Calculated properties

- CrCo3Ge2O8 [Imma]: PBE+U lattice constant a 5.896 Å, lattice constant b 11.97 Å, lattice constant c 8.637 Å
- PrOCl [P4/nmm], biaxial ε∥ = +3%, (001) plane: DFT (LDA) lattice constant a 4.034 Å, lattice constant c 6.470 Å, density 6.067 g/cm³, mean distance to the nearest neighbour 2.525 Å, shortest distance from O to its first shell of neighbours 2.311 Å, longest distance from O to its first shell of neighbours 2.311 Å [experimental value: unstrained PrOCl (PbFCl type, P4/nmm): a = 4.051, c = 6.802 Å (298 K)]
- AgAl4 [P-6m2], +2% biaxial strain in the (11-20) plane: DFT-PBEsol lattice constant a 2.912 Å, lattice constant c 23.15 Å, density 4.312 g/cm³, mean distance to the nearest neighbour 2.808 Å, shortest distance from Ag to its first shell of neighbours 2.786 Å, longest distance from Ag to its first shell of neighbours 2.912 Å
- BaAs2V2O8 [R-3]: PBE+U lattice constant a 5.106 Å, lattice constant c 24.34 Å
- ordered Ga0.5Al0.5N [P3m1]: DFT-PBE lattice constant a 3.172 Å, lattice constant c 15.42 Å, density 4.624 g/cm³, mean distance to the nearest neighbour 1.924 Å, shortest distance from Ga to its first shell of neighbours 1.947 Å, longest distance from Ga to its first shell of neighbours 1.986 Å
- Ca2PbSnO6 [I4/m], 6 GPa: DFT-r2SCAN lattice constant a 5.583 Å, lattice constant c 8.237 Å, density 6.493 g/cm³, mean distance to the nearest neighbour 2.117 Å, mean distance from the Ca site to its 8 nearest neighbours 2.622 Å
- TaNbS2Se2, two-dimensional crystal, uniaxial strain εxx = +2%, x ∥ shortest lattice vector: DFT-PBEsol lattice constant a 3.446 Å, lattice constant b 5.822 Å, mean distance to the nearest neighbour 2.499 Å, height between the outermost atoms 3.372 Å, shortest distance from Ta to its first shell of neighbours 2.449 Å, longest distance from Ta to its first shell of neighbours 2.590 Å
- TiZr2S6, two-dimensional crystal: DFT-PBEsol lattice constant a 3.554 Å, lattice constant b 18.43 Å, mean distance to the nearest neighbour 2.471 Å, height between the outermost atoms 2.966 Å, shortest distance from S to its first shell of neighbours 2.414 Å, longest distance from S to its first shell of neighbours 2.569 Å
- MgSiO3 [Cm], -1.5% biaxial strain in the (100) plane: DFT-PBEsol lattice constant a 12.64 Å, lattice constant b 2.770 Å, lattice constant c 5.897 Å, density 3.316 g/cm³, mean distance to the nearest neighbour 1.739 Å, shortest distance from Mg to its first shell of neighbours 1.822 Å [experimental value: unstrained MgSiO3 (enstatite, Pbca): density = 3.209 g/cm³ (298 K, specific gravity)]
- NaAgLi2H8N4 [C2], under uniaxial strain of +3.6% in the [001] direction: DFT-PBEsol lattice constant a 7.900 Å, lattice constant c 5.554 Å, density 2.226 g/cm³, mean distance to the nearest neighbour 1.308 Å, shortest distance from N to its first shell of neighbours 1.031 Å, longest distance from N to its first shell of neighbours 1.040 Å
- ZnSn3O4 [P4mm], 3 GPa: PBE+D3(BJ) lattice constant a 5.337 Å, lattice constant c 4.409 Å, density 6.419 g/cm³, mean distance to the nearest neighbour 2.087 Å, shortest distance from Zn to its first shell of neighbours 2.017 Å, longest distance from Zn to its first shell of neighbours 2.017 Å
- Na2TaNbO6 [R3]: DFT-PBE lattice constant a 5.543 Å, lattice constant c 13.84 Å, density 5.626 g/cm³, mean distance to the nearest neighbour 2.022 Å, shortest distance from Ta to its first shell of neighbours 1.917 Å, longest distance from Ta to its first shell of neighbours 2.097 Å
- InAuS3 [C2/c], biaxial ε∥ = -1.2%, (100) plane: DFT-PBE lattice constant a 5.499 Å, lattice constant b 11.97 Å, lattice constant c 7.323 Å, density 5.959 g/cm³, mean distance to the nearest neighbour 2.422 Å, shortest distance from In to its first shell of neighbours 2.573 Å
- YMn7O12 [Im-3]: PBE+U lattice constant a 7.532 Å
- TaRuN2 [P-6], 3 GPa: DFT-PBE lattice constant a 5.150 Å, lattice constant c 5.754 Å, density 11.69 g/cm³, mean distance to the nearest neighbour 2.035 Å, shortest distance from Ta to its first shell of neighbours 2.141 Å, longest distance from Ta to its first shell of neighbours 2.166 Å
- Ti2VCN2 [C2/m], -0.5% biaxial strain in the (100) plane: DFT-PBEsol lattice constant a 5.144 Å, lattice constant b 8.824 Å, lattice constant c 5.112 Å, density 5.660 g/cm³, mean distance to the nearest neighbour 2.056 Å, shortest distance from Ti to its first shell of neighbours 2.077 Å
- Nb2V2CN3 [Imm2]: DFT-r2SCAN lattice constant a 2.888 Å, lattice constant b 11.03 Å, lattice constant c 4.967 Å, density 7.173 g/cm³, mean distance to the nearest neighbour 2.115 Å, shortest distance from Nb to its first shell of neighbours 2.124 Å
- α-NaVO3, biaxial ε∥ = -2%, (001) plane: DFT-PBE lattice constant a 10.61 Å, lattice constant b 9.592 Å, lattice constant c 5.994 Å, density 2.815 g/cm³, mean distance to the nearest neighbour 1.825 Å, shortest distance from Na to its first shell of neighbours 2.328 Å [experimental value: NaVO3 (C2/c): a = 10.543, b = 9.458, c = 5.876 Å (powder XRD, on the paper's own axes); unstrained NaVO3 (α, monoclinic, C2/c): density = 2.91 g/cm³ (single crystal, calculated from measured cell, X-ray density)]
- V2H [I41/amd], -1% biaxial strain in the (001) plane: DFT-r2SCAN lattice constant a 5.795 Å, lattice constant c 6.712 Å, density 6.064 g/cm³, mean distance to the nearest neighbour 1.800 Å, shortest distance from V to its first shell of neighbours 1.800 Å, longest distance from V to its first shell of neighbours 1.800 Å [experimental value: unstrained V2H (β1, tetragonal, I41/amd): a = 6.001, c = 6.619 Å]
- Co2C [Pnnm], biaxial ε∥ = +2.4%, (001) plane: DFT-PBE lattice constant a 4.464 Å, lattice constant b 4.467 Å, lattice constant c 2.815 Å, density 7.684 g/cm³, mean distance to the nearest neighbour 1.894 Å, shortest distance from C to its first shell of neighbours 1.894 Å [experimental value: Co2C (Pnnm): a = 4.371, b = 4.447, c = 2.897 Å (diffraction, on the paper's own axes); unstrained Co2C (Pnnm): density = 7.651 g/cm³ (X-ray)]
- In2Al3NAs4 [R3m]: DFT-PBEsol lattice constant a 3.960 Å, lattice constant c 49.08 Å, density 4.665 g/cm³, mean distance to the nearest neighbour 2.347 Å
- BiSb3SeTe5 [Cm], biaxial ε∥ = +1.6%, (010) plane: PBE+D3(BJ) lattice constant a 20.26 Å, lattice constant b 4.220 Å, lattice constant c 7.502 Å, density 6.738 g/cm³, mean distance to the nearest neighbour 2.984 Å, shortest distance from Sb to its first shell of neighbours 2.836 Å
- InGa2P2As [Imm2]: DFT-PBE lattice constant a 4.034 Å, lattice constant b 4.051 Å, lattice constant c 17.30 Å, density 4.594 g/cm³, mean distance to the nearest neighbour 2.450 Å
- PdNiSi2 [P2_1], under uniaxial strain of -0.75% in the [001] direction: DFT-PBEsol lattice constant a 4.505 Å, lattice constant b 4.843 Å, lattice constant c 4.630 Å, density 7.281 g/cm³, mean distance to the nearest neighbour 2.403 Å, shortest distance from Si to its first shell of neighbours 2.395 Å
- CdSnO2 [P4mm]: rev-vdW-DF2 lattice constant a 3.974 Å, lattice constant c 4.411 Å, density 6.274 g/cm³, mean distance to the nearest neighbour 2.224 Å
- InGaAl2O6 [R3], under uniaxial strain of -1.2% in the [0001] direction: DFT-PBEsol lattice constant a 5.034 Å, lattice constant c 13.18 Å, density 5.762 g/cm³, mean distance to the nearest neighbour 1.908 Å, shortest distance from In to its first shell of neighbours 2.070 Å, longest distance from In to its first shell of neighbours 2.291 Å
- tetragonal MgF2: DFT-PBEsol lattice constant a 4.639 Å, lattice constant c 3.062 Å, density 3.140 g/cm³, mean distance to the nearest neighbour 1.990 Å, shortest distance from Mg to its first shell of neighbours 1.990 Å, longest distance from Mg to its first shell of neighbours 2.002 Å [experimental value: a = 4.62, c = 3.05 Å (rutile), density = 3.18 g/cm³ (sellaite)]
- Sc3RuIr2P3 [Amm2], biaxial ε∥ = +2%, (010) plane: DFT-PBEsol lattice constant a 3.871 Å, lattice constant b 10.85 Å, lattice constant c 6.482 Å, density 8.702 g/cm³, mean distance to the nearest neighbour 2.509 Å, shortest distance from P to its first shell of neighbours 2.422 Å
- Nb2V2AlB3 [P63/mmc]: DFT-PBE lattice constant a 3.170 Å, lattice constant c 23.25 Å
- K2SnGeCl6 [Pm]: DFT-r2SCAN lattice constant a 5.713 Å, lattice constant b 6.978 Å, lattice constant c 7.844 Å, density 2.664 g/cm³, mean distance to the nearest neighbour 2.583 Å, β of the conventional cell 106.0 °
- Au2CuInSn4 [P2/m]: DFT-r2SCAN lattice constant a 5.506 Å, lattice constant b 4.339 Å, lattice constant c 7.949 Å, density 9.220 g/cm³, mean distance to the nearest neighbour 2.751 Å, β of the conventional cell 96.76 °
- TiMoSSe3 [P3m1]: PBE+D3(BJ) lattice constant a 3.319 Å, lattice constant c 24.75 Å, density 5.808 g/cm³, mean distance to the nearest neighbour 2.496 Å, shortest distance from Se to its first shell of neighbours 2.527 Å, longest distance from Se to its first shell of neighbours 2.560 Å